DFT results

Compound; Space group; System; Functional; Remark; Result; experiment
orthorhombic Ga3Al2As5; Imm2; (100) slab, 4.1 Å slab; LDA; -; ionisation energy 5.50 eV; -
monoclinic SbNbSe4; P2/m; nanosheet, 1-layer; PBE+D3(BJ); -; ΔHf -0.37 eV/atom; -
orthorhombic LiSr2Ge3; Pnnm; neutral Sr vacancy (V_Sr) (11-fold site), supercell size: 48 atoms; r²SCAN; -; density of states within about 0.4 eV of the Fermi energy 0.231 states/eV per atom; -
monoclinic GeSi2O6; C2; neutral O vacancy (V_O) (site 2 of 3), 36-atom supercell, referenced to the pure elements; r2SCAN+D3(BJ); doubtful: it includes the strain energy of another functional's geometry; formation energy E_f 5.96 eV; -
monoclinic Cd6S5Se; Cm; As at the S position (As_S) (site 5 of 5), with 10% arsenic; r²SCAN; -; "a 22.06 angstrom; b 4.151 angstrom; c 6.879 angstrom; average of the 4 shortest interatomic distances from the doping site 2.601 angstrom; volume change per atom 0.867 %"; -
rutile GeO2; -; (100) slab, 17.7 Å slab; r²SCAN; -; surface energy σ 1.19 J m-2; -
trigonal In5GaP3As3; P3m1; Sn at the In position (Sn_In) (site 4 of 5), 1 out of 20; LDA; -; computed energy of the lowest unoccupied state relative to the highest occupied state 0.000 eV; -
tetragonal Ta3Nb3CN5; P4mm; Se at the N position (Se_N) (site 4 of 5), with 20% selenium; PBEsol; -; density of states within about 0.4 eV of the Fermi energy 0.420 states/eV per atom; -
tetragonal Sc3In2N5; I4/mmm; (110) slab, 9.1 Å slab; PBEsol; -; ionisation energy 4.16 eV; -
cubic Ag2O; Pn-3m; (111) slab, 5.6 Å slab; HSE06; -; computed direct band gap 1.578 eV; bulk Ag2O (Pn-3m): band gap = 1.2 eV (300 K)
rhombohedral SnBiSbSe4; R3m; -; HSE06; -; computed direct band gap 0.408 eV; -
TiRh; R-3m; -; PBEsol; -; "a 2.927 angstrom; c 12.04 angstrom; density 8.403 g/cc; average nearest-neighbor distance 2.624 angstrom; minimum interatomic distance 2.624 angstrom"; TiRh (phase not stated): density = 8.31 g/cm³
monoclinic PbSbS2Br; C2/m; As at the S position (As_S) (4-fold site), 1 out of 12; PBE; doubtful; substitution energy 1.34 eV; -
4H-SnS2; P6_3mc; -; GLLB-SC; -; computed E_gap 2.12 eV; band gap = 2.22 eV (4-layer polytype, optical absorption)
chalcopyrite ZnGeAs2; -; (110) slab, 8.1 Å slab; optB86b-vdW; -; ionisation energy 5.08 eV; -
YScInN3; I4mm; -; HSE06; -; computed E_gap 1.75 eV; -
monoclinic Hf3VSe8; C2/m; nanosheet, 1-layer; optB88-vdW; doubtful; density of states within about 0.2 eV of the Fermi energy 0.513 states/eV per atom; -
rhombohedral ZrSiC2; R3m; (11-20) slab, 8.2 Å slab; LDA; -; computed direct band gap 0.808 eV; -
rhombohedral Sn2GeSi; R3m; neutral Sn on the Ge site (Sn_Ge), 28-atom supercell, referenced to the pure elements; PBE+D3(BJ); doubtful: it includes the strain energy of another functional's geometry; formation energy E_f 0.18 eV; -
Ba3CaBi4S8F4; -; nanosheet; PET-OMat-S+D3(BJ) (machine-learned potential); doubtful: the cell and its end members may not have kept one structure; mixing enthalpy ΔH_mix with respect to CaBiS2F and BaBiS2F in the same 2D structure 8.796 meV per atom; -
CoNiSi2; Pmn21; -; PBEsol; doubtful: it includes the strain energy of another functional's geometry; ΔHf -0.61 eV/atom; -
orthorhombic La2SnS5; Pbam; -; PBE; -; "a 7.944 angstrom; b 11.36 angstrom; c 4.045 angstrom; density 5.064 g/cc; average nearest-neighbor distance 2.697 angstrom; minimum interatomic distance 2.580 angstrom"; -
orthorhombic Ge2NBr; Pmn2_1; nanosheet, 1-layer; PBE0@PBE; -; computed direct band gap 2.401 eV; -
tetragonal Tl2ZnGeSe4; I-42m; (100) slab, 11.9 Å slab; LDA; doubtful: it includes the strain energy of another functional's geometry; surface energy σ 0.28 J m-2; -